Computed values

1. Ba2GaNi [#160]: r2SCAN+rVV10 formation energy -0.24 eV per atom
2. HfTe4 [#11]: HSE06 calculated band gap 0.67 eV
3. Cr2O6U [#162]: r2SCAN+U (remark: without scattering by spins) lattice thermal conductivity along a at 300 K by the Boltzmann equation in r2SCAN+U 24.18 W/(m K), lattice thermal conductivity along b at 300 K by the Boltzmann equation in r2SCAN+U 24.18 W/(m K), lattice thermal conductivity along c at 300 K by the Boltzmann equation in r2SCAN+U 25.84 W/(m K), lattice thermal conductivity in its best direction at 300 K by the Boltzmann equation in r2SCAN+U 25.84 W/(m K), mean lattice thermal conductivity with one isotope of each element at 300 K by the Boltzmann equation in r2SCAN+U 24.82 W/(m K)
4. MgHg2Te3 [Imm2]: r2SCANh calculated band gap 1.05 eV
5. In2MgO6Sn [#146]: r²SCAN magnetic moment 0.00 μB per atom
6. CoO6Sb2 [#162]: r2SCAN+U volume 11.6 Å³ per atom; vs expt.: CoO6Sb2 (P42/mnm): volume = 11.14 Å³/atom (diffraction)
7. Cu16Mg6Si7 [#225]: PBEsol shear modulus 63 GPa, Young's modulus 161 GPa
8. C5Hf6 [#12]: r2SCAN+rVV10 magnetic moment 0.00 μB per atom
9. TcCoGe4 [I4/mcm], (101) surface, no spin: r²SCAN surface energy 0.87 J/m²
10. AsSbTe3 [#12], (201) facet: r2SCAN+rVV10 surface energy 0.22 J/m²
11. perovskite HoO3V: r2SCAN+U bulk modulus 206 GPa
12. Co2Fe8Ga [#12]: r²SCAN bulk modulus 179 GPa
13. La3RbSe4 [#194]: r2SCAN+rVV10 volume 30.8 Å³ per atom
14. Ga4GeSb2Te [I-42m]: a fit to the RPA's screening (on r2SCAN's bands) inverse range of the screening 1.15 Å⁻¹
15. Ba5Bi3O [#140], (100) facet: r²SCAN ionization energy 2.22 eV
16. As4GeHg2Si [#82]: r2SCAN+rVV10 shear modulus 33 GPa, Young's modulus 84 GPa